Formula & Space group & System & Theory & Remark & top zone-centre optical mode [1/cm] & observed \\
\hline
MoTaNbC3 & I4mm & - & SevenNet-l3i5 (machine-learned potential) & without LO-TO splitting & 635 & - \\
Al4P2AsSb & Pmm2 & - & PET-OMat-S (machine-learned potential) & without LO-TO splitting & 390 & - \\
Ag2FBr & Pmmn & - & PET-MAD-S 1.6 (machine-learned potential) & without LO-TO splitting & 206 & - \\
gray antimony (Sb) & - & +1% biaxial strain in the (0001) plane & PBEsol & without LO-TO splitting & 134 & unstrained Sb (R-3m): highest zone-centre phonon 155.8 cm⁻¹ (single crystal, 7 K, femtosecond pump-probe reflectivity) \\
Mg2Pb & Fm-3m & +1% uniaxial strain along [110] & EAM (force field) & without LO-TO splitting & 160 & - \\
In2Al3NSb4 & R3m & - & PET-MAD-S 1.6 (machine-learned potential) & without LO-TO splitting & 711 & - \\
Ga2Al2PSb3 & Pm & +1.5% biaxial strain in the (001) plane & PBEsol & without LO-TO splitting & 382 & - \\
TiCoAgAl & P4mm & -3.6% biaxial strain in the (001) plane, other dimensions held & MACE-MPA-0 (machine-learned potential) & without LO-TO splitting & 340 & - \\
Si3Ge2Sn & P3m1 & +1.2% biaxial strain in the (0001) plane & PBEsol & without LO-TO splitting & 427 & - \\
CdLiBi & P4/nmm & - & PBEsol & without LO-TO splitting & 306 & - \\
BaTiO3 & Amm2 & - & PBEsol & without LO-TO splitting & 520 & highest zone-centre phonon 532 cm⁻¹ (Raman scattering) \\
Li2HOI & Pnma & +3.6% shear strain between [100] and [010] & PBE & without LO-TO splitting & 3564 & - \\